DFT results

| compound | symmetry | case | functional | remark | result | observed |
|---|---|---|---|---|---|---|
| MoW2GeSi5 | Cm, monoclinic | (010) facet, film thickness 4.6 Å | DFT (r2SCAN) | doubtful: it includes the strain energy of another functional's geometry | surface energy 2.2 J/m² | - |
| Hg2Mg2SeS3 | Fmm2, orthorhombic | Sb(S) (site 1 of 2), 1/12 substitution | DFT-PBEsol | - | substitution energy 2.5 eV | - |
| Ga2PBi | R3m, rhombohedral | (11-20) facet, film thickness 8.4 Å | DFT-PBE | - | electron affinity 3.8 eV | - |
| HfSrSb2 | R-3m, rhombohedral | Si(Sb), 1/14 substitution | DFT (r2SCAN) | - | density of states within about 0.4 eV of the Fermi level 0.204 states/eV per atom | - |
| ZnHg2Cd2Te5 | R3m, rhombohedral | (11-20) facet, film thickness 6.9 Å | DFT-PBE | - | ionization potential 5.1 eV | - |
| ordered InAs0.5P0.5 | P-4m2, tetragonal | - | MACE-MPA-0 (machine-learned potential) | - | bulk modulus 61 GPa | - |
| SiO2 | - | (0001)-oriented slab, around 7 Å in thickness | DFT-PBE | - | ionization potential 8.4 eV | - |
| fluorite-type CuAl2 | - | v(Al) (q = 0), Al-rich limit, 24-atom supercell | SCAN | doubtful: it includes the strain energy of another functional's geometry | defect formation energy 2.2 eV | - |
| PbSbO2Br | I4mm, tetragonal | (100) facet, film thickness 7.9 Å | hybrid DFT (HSE06) | - | calculated band gap 2.8 eV | bulk PbSbO2Br (alloy, I4/mmm): band gap 2.67 eV (UV/Vis diffuse reflectance) |
| KO4Br | I41/a | (001) surface, 13.0 Å film | RPBE | - | electron affinity 4.0 eV | - |
| TaGe2 | Fddd | (001) surface, 11.1 Å film | DFT-PBE | doubtful: it includes the strain energy of another functional's geometry | surface energy 1.4 J/m² | - |
| MoTaV2Si4 | Pmm2, orthorhombic | Zr(V) (next to 6 Si, 4 Ta and 2 V), 25% Zr doping | DFT-PBE | - | density of states within about 0.4 eV of the Fermi level 0.573 states/eV per atom | - |
| ordered Hf0.5Zr0.5C | P4/mmm, tetragonal | (110) facet, film thickness 4.6 Å | DFT-PBE | - | surface energy 1.8 J/m² | - |
| Hf2Sn2Se3S5 | Cm | - | PBE+D3(BJ) | - | density 5.851 g/cm³; mean distance to the nearest neighbour 2.581 Å; lattice constant a 13.01 Å; lattice constant b 7.353 Å; lattice constant c 5.888 Å; β of the conventional cell 92.59 ° | - |
| Sn3HfS8 | R-3m, rhombohedral | - | revTPSS | - | calculated widest gap near the Fermi level 0.823 eV; calculated gap between filled and empty levels 0.823 eV | - |
| fluorite-type CoSi2 | Fm-3m, cubic | (111) facet, film thickness 15.3 Å | DFT-PBEsol | - | mean distance to the nearest neighbour 2.288 Å; distance between the film's outermost nuclei 13.60 Å; shortest distance between two atoms 2.267 Å | - |
| Al2InScO6 | R3, rhombohedral | v(Sc) (q = 0), periodic cell with 40 atoms | DFT-PBEsol | - | net spin moment of the cell 3 μB; largest spin moment on one atom 0.372 μB | - |
| VCrO2Cl2 | Pmm2 | sheet, 1 layer | LDA+U | doubtful | electron affinity 5.5 eV | - |
| Al3PbSr2Ge3H3 | R3, rhombohedral | - | DFT (LDA) | - | energy of formation -0.4 eV per atom | - |
| CuNi | - | (101)-oriented slab, t_film ≈ 8 Å, surface ∥ parent {111}_cubic, outermost Cu → Ag | DFT (LDA) | - | mean distance to the nearest neighbour 2.417 Å; height between the outermost atoms 7.438 Å; distance from a replaced site to the nearest atom of the rest of the film 2.594 Å | - |
| Bi2O2S | I4/mmm, tetragonal | (100) facet, film thickness 7.6 Å | HSE06@PBE | - | ionization potential 5.5 eV | - |
| rocksalt LuS | - | (001) facet, film thickness 10.6 Å | DFT-PBE | doubtful: it includes the strain energy of another functional's geometry | surface energy 0.5 J/m² | - |
| Na9Sb2P | Immm, orthorhombic | - | DFT-PBEsol | doubtful | hole mass (harmonic mean over directions) 0.172 m_e | - |
| Bi4S3Te3 | Cm | - | DFT-PBEsol | doubtful | mean electron mass 0.40 electron masses | - |
| Mo2W2S7Se | Cm, monoclinic | Sb(S) (site 4 of 7), 1/14 substitution | PET-OMat-S+D3(BJ) (machine-learned potential) | - | substitution energy 2.2 eV | - |
| WMoS3Te | - | Ta substituting for W in a sheet, 16.7% Ta | TPSS | doubtful | work function 5.8 eV | - |
| Al4Ni3Co | P4/mmm, tetragonal | at a (001) biaxial strain of +1.5% | DFT-PBEsol | - | density of states within about 0.4 eV of the Fermi level 0.553 states/eV per atom | - |
| WTaCN | Pmm2, orthorhombic | Bi(Ta), 12.5% Bi doping | DFT (r2SCAN) | - | lattice constant a 2.886 Å; lattice constant b 2.961 Å; lattice constant c 5.108 Å; mean distance from the doped site to its 6 nearest neighbours 2.407 Å; change in volume per atom 2.349 % | - |
| GeCS4 | I-4, tetragonal | - | r2SCAN+D3(BJ) | - | calculated widest gap near the Fermi level 2.181 eV; calculated gap between filled and empty levels 2.181 eV | - |
| K2Se3 | Cmc21, orthorhombic | - | DFT (LDA) | - | volume 27 Å³ per atom | volume 30.89 Å³/atom (diffraction) |
| C15 V2Ta | Fd-3m, cubic | W(Ta), 1/8 substitution | BLYP | - | density of states within about 0.4 eV of the Fermi level 1.238 states/eV per atom | - |
| NbWSe4 | P-6m2 | P substituting for Se (next to 3 W), 6.25% P | rVV10 | - | density of states within about 0.4 eV of the Fermi level 0.513 states/eV per atom | - |